Calculated properties

Ruddlesden-Popper Sr2ZrO4; DFT (PBEsol); length of lattice vector a 4.105 Å; c 12.65 Å; crystallographic density D_x 5.149 g/cm^3; mean nearest-neighbour (NN) spacing 2.156 Å; shortest O–neighbor distance in the first coordination shell 2.053 Å; d_max from O to its first coordination shell 2.370 Å
Sb4S3Se3, ultrathin sheet, +1% biaxial strain in its plane; DFT (PBE) (remark: doubtful); d_max from Sb to its first coordination shell 3.192 Å
rhombohedral V2MnCoAs2 (R3m, #160), -1.5% biaxial strain in the (11-20) plane; PET-OMat-S (machine-learned potential); volume per atom 14 Å3/atom
B2 thallium bromide; DFT (r2SCAN); direction-averaged hole mass m_h (harmonic mean) 0.412 m_0; Hill shear modulus 10.18 GPa; Young's modulus (Voigt–Reuss–Hill average) 26.80 GPa; second-order elastic constant C11 41.75 GPa; second-order elastic constant C12 15.66 GPa; vs observed: hole mass = 0.7 m_e (cubic, polaron), shear modulus = 8.7 GPa, Young's modulus = 24 GPa, C11 = 37.6 GPa (cubic, single crystal, 298 K), C12 = 14.8 GPa (cubic, single crystal, 298 K)
rhombohedral CdHgSSe (R3m, #160); PET-OMat-S (machine-learned potential) (remark: without LO-TO splitting); highest Γ-point phonon frequency 240 1/cm
trigonal NaLiS2 (P3m1, #156), +1% biaxial strain in the (0001) plane; TASK; electron effective mass m* 0.71 m_0
delafossite copper indium oxide (R-3m, #166), +1.5% biaxial strain in the (11-20) plane; PET-OMAD-S (machine-learned potential); lowest q = 0 optical phonon frequency ν_opt (minus sign if imaginary) 120.0 1/cm
diamond cubic Si (Fd-3m); CHGNet 0.3.0 (machine-learned potential); K_0 71 GPa; vs observed: bulk modulus = 97.8 GPa
stannite copper cadmium tin sulfide, -2.4% biaxial strain in the (001) plane; DFT (PBEsol); calculated band gap 0.0 eV; vs observed: unstrained Cu2CdSnS4 (I-42m): band gap = 1.38 eV
rhombohedral ZnSnCl6 (R-3, #148); DFT (PBE); electron effective mass m* 0.53 m_0
Ga3AsSb2 (I-4m2), +2.4% uniaxial strain along [001], other dimensions held; DFT (PBEsol); lowest q = 0 optical phonon frequency ν_opt (minus sign if imaginary) 52.50 1/cm
orthorhombic diruthenium phosphide (Ru2P) (Pnma, #62), +0.5% biaxial strain in the (001) plane; SevenNet-l3i5 (machine-learned potential); E_strain 0.245 meV atom⁻¹; average in-plane stress (tensile positive) 0.580 GPa
orthorhombic AlC2N (P2221, #17); DFT (PBEsol); electron effective mass m* 0.55 m_0
tetragonal ZrMoSiGe (P4/mmm, #123); BLYP; calculated band gap 0.0 eV
CuSnO2, sheet, +0.75% biaxial strain in its plane; DFT (PBEsol); workfunction 5.3 eV
rhombohedral InAl4N5 (R-3m, #166), -0.75% biaxial strain in the (0001) plane; mBJ; direction-averaged hole mass m_h (harmonic mean) 0.716 m_0
TiV3O8 (Cm); rSCAN; magnetization M 0.2 Bohr magnetons per atom
rock-salt PbTe (Fm-3m), +2% uniaxial strain along [001]; DFT (PBE); volume per atom 36 Å3/atom; vs observed: unstrained PbTe (Fm-3m): volume = 33.60 Å³/atom (diffraction)
B1 lead selenide, -1% biaxial strain in the (111) plane; PET-OMAD-S (machine-learned potential) (remark: without LO-TO splitting); highest Γ-point phonon frequency 56 1/cm; vs observed: unstrained PbSe (NaCl type, Fm-3m): zone-centre TO phonon = 44 cm⁻¹ (77 K)
hexagonal CoCu (P-6m2, #187), +1.5% biaxial strain in the (10-10) plane; LDA (VWN); magnetization M 0.8 Bohr magnetons per atom
In5P2As3 (Imm2), +2% biaxial strain in the (010) plane; DFT (r2SCAN); E_strain 8.194 meV atom⁻¹; average in-plane stress (tensile positive) 2.347 GPa
tetragonal ZrCuSiAs (P4/nmm, #129); DFT (PBEsol); volume per atom 16 Å3/atom
orthorhombic Ba2ZnBi2 (Ibam, #72), -3% biaxial strain in the (010) plane; DFT (PBE); E_strain 15.39 meV atom⁻¹; average in-plane stress (tensile positive) -2.252 GPa
orthorhombic magnesium germanium nitride (Pna21, #33), -1.5% biaxial strain in the (001) plane; DFT (PBEsol); length of lattice vector a 5.416 Å; unit-cell edge length b 6.521 Å; c 5.223 Å; crystallographic density D_x 4.499 g/cm^3; mean nearest-neighbour (NN) spacing 1.900 Å; shortest N–neighbor distance in the first coordination shell 1.846 Å; vs observed: MgGeN2 (wurtzite-derived orthorhombic, Pna21): a = 5.494, b = 6.611, c = 5.166 Å (powder, on the paper's own axes); unstrained MgGeN2 (Pna21): density = 4.41 g/cm³ (X-ray density, X-ray powder diffraction)
orthorhombic GaAl3N4 (Pmc21, #26), Pmc21 order with 42% unlike pairs; DFT (PBE); volume per atom 11 Å3/atom
trigonal ScGaAl2N4 (P3m1, #156); PET-OMat-S (machine-learned potential); Hill shear modulus 77.81 GPa; Young's modulus (Voigt–Reuss–Hill average) 201.6 GPa; second-order elastic constant C11 295.3 GPa; second-order elastic constant C12 114.1 GPa; second-order elastic constant C13 91.24 GPa; second-order elastic constant C33 292.4 GPa
TiSnS2Se2 (P2/m), -2% biaxial strain in the (100) plane; PBE+D3(BJ); length of lattice vector a 5.944 Å; unit-cell edge length b 3.487 Å; c 6.268 Å; crystallographic density D_x 4.969 g/cm^3; mean nearest-neighbour (NN) spacing 2.498 Å; shortest Sn–neighbor distance in the first coordination shell 2.552 Å
Tl2In2IClBr2 (P4mm); DFT (r2SCAN); formation energy per atom -0.9 eV atom⁻¹
monoclinic sodium ferrite (NaFeO2) (C2/m, #12), +2.4% biaxial strain in the (100) plane; DFT (PBE); length of lattice vector a 5.315 Å; unit-cell edge length b 3.097 Å; c 5.803 Å; crystallographic density D_x 4.091 g/cm^3; mean nearest-neighbour (NN) spacing 2.160 Å; shortest Na–neighbor distance in the first coordination shell 2.408 Å; vs observed: unstrained NaFeO2 (phase not stated): density = 4.05 g/cm³
tetragonal HfSnO4 (P-4m2, #115); DFT (PBE); crystallographic density D_x 8.591 g/cm^3; mean nearest-neighbour (NN) spacing 2.050 Å; length of lattice vector a 3.594 Å; c 5.404 Å; ⟨d_NN⟩ (Sn site, 4-fold coordination) 2.061 Å
rhombohedral CdInAlO4 (R3m, #160); PET-OMAD-S (machine-learned potential); volume per atom 12 Å3/atom
AlSb (P63/mmc); DFT (PBEsol); density of electronic states g(E) within roughly 0.2 eV on either side of the Fermi level 0.587 states/eV per atom